Computed values

[r²SCAN-L] HfAg2BaSe4 [No. 23]: V/N = 28.4 Å³ per atom
[LDA] Al2AsP [No. 160]: V/N = 21.3 Å³ per atom
[PBEsol] Zn3Rh2IrZr3 [No. 189]: min. optical phonon freq. at Γ (imag. as negative) = 87.04 cm⁻¹
[HISS] SrCrF6 [P312]: net magnetization = 0.25 μ_B/atom
[PET-MAD-S 1.6 (machine-learned potential)] In3Sc6CdMg2 [No. 12], +2.4% isotropic strain within the (100) plane (remark: without LO-TO splitting): highest phonon wavenumber at q = 0 (without LO–TO splitting) = 282 cm⁻¹
[MACE-MPA-0 (machine-learned potential)] W3S8O [Cmmm], at 4 GPa: min. optical phonon freq. at Γ (imag. as negative) = -468.5 cm⁻¹
[r2SCAN] PtLaMgGe2 [No. 119]: average DOS within approximately ±0.2 eV of the Fermi level = 0.255 states/eV per atom, Voigt–Reuss–Hill shear modulus = 57.16 GPa, VRH-averaged elastic modulus E = 144.0 GPa, elastic stiffness c11 = 168.0 GPa, elastic stiffness c12 = 59.67 GPa, elastic stiffness c13 = 68.30 GPa
[PBEsol+SOC] InRu2Ta [No. 225]: calculated Eg = 0.00 eV
[PBEsol] PtNa2O2 [No. 164], in the Na2NiO2 lattice: mean distance to the closest neighbouring atom = 2.197 Å, average distance from the Pt site to its 6 nearest neighbors = 2.116 Å
[optB86b-vdW] IrTi2B2 [No. 127]: heat of formation = -0.98 eV/atom
[HSE06] AlLa3C [No. 221] (remark: without LO-TO splitting): highest phonon wavenumber at q = 0 (without LO–TO splitting) = 143 cm⁻¹
[AM05] CaLi2 [Fd-3m]: V/N = 27.4 Å³ per atom [measured: volume 28.94 Å³/atom (diffraction)]
[r2SCAN] VMnF6 [No. 148] (remark: doubtful: the run may have ended in a false, metastable or unconverged electronic or spin state): min. optical phonon freq. at Γ (imag. as negative) = -778.1 cm⁻¹
[HSE06] VCsS2 [No. 15] (remark: doubtful: the run may have ended in a false, metastable or unconverged electronic or spin state): net magnetization = 0.19 μ_B/atom
[PBEsol] CdHgZn2Te4 [I-4]: hole effective mass (harmonic mean over directions) = 0.107 m0, Voigt–Reuss–Hill shear modulus = 18.58 GPa, VRH-averaged elastic modulus E = 49.09 GPa, elastic stiffness c11 = 61.64 GPa, elastic stiffness c12 = 38.34 GPa
[r2SCAN] W4Nb2TaMo [No. 12]: resistivity ρ at 300 K = 5.1 micro-ohm cm
[HISS+SOC] NbW3 [No. 40]: calculated Eg = 0.00 eV
[PBEsol+D3(BJ)] Zn2HgMg2Te5 [No. 160], 1 GPa: V/N = 29.6 Å³ per atom
[PBEsol] NaKTeBr4Cl2 [No. 5]: heat of formation = -1.14 eV/atom
[r2SCAN] ZnPt4La [No. 187]: calculated Eg = 0.00 eV
[PBEsol] AlB2N3 [No. 44] (remark: without LO-TO splitting): highest phonon wavenumber at q = 0 (without LO–TO splitting) = 944 cm⁻¹
[LDA] Zr2O [No. 136]: average DOS within approximately ±0.2 eV of the Fermi level = 0.538 states/eV per atom
[HISS] In2Ag3Ge [No. 191]: average DOS within approximately ±0.2 eV of the Fermi level = 0.348 states/eV per atom
[PBEsol] Sr2BaAs2 [No. 164]: isotropically averaged refractive index n(λ → ∞) = 2.775
[vdW-DF3-opt1] ZrTe [No. 129], -2.4% isotropic strain within the (001) plane (remark: doubtful): strain energy = 20.56 meV atom⁻¹
[PBEsol] AlGaIn2Sb4 [No. 82]: Voigt–Reuss–Hill shear modulus = 25.11 GPa, VRH-averaged elastic modulus E = 64.06 GPa, elastic stiffness c11 = 70.68 GPa, elastic stiffness c12 = 36.11 GPa, elastic stiffness c13 = 36.10 GPa
[rVV10] Re3S2SeTe3 [No. 8], 6 GPa (remark: without LO-TO splitting): highest phonon wavenumber at q = 0 (without LO–TO splitting) = 388 cm⁻¹
[PBEsol] Al5In2As7 [No. 119] (remark: doubtful): static dielectric constant ε0 = 13.0
[optB88-vdW] B2BrI5 [No. 6], 4 GPa (remark: without LO-TO splitting): highest phonon wavenumber at q = 0 (without LO–TO splitting) = 731 cm⁻¹
[revTPSS] NiCu3 [No. 139]: heat of formation = 0.02 eV/atom
[HSE06] GaCuLaSc [No. 216]: calculated Eg = 0.00 eV
[r2SCAN] Ag2ScSi2 [No. 139], in the EuAg2Si2 lattice: min. optical phonon freq. at Γ (imag. as negative) = 52.24 cm⁻¹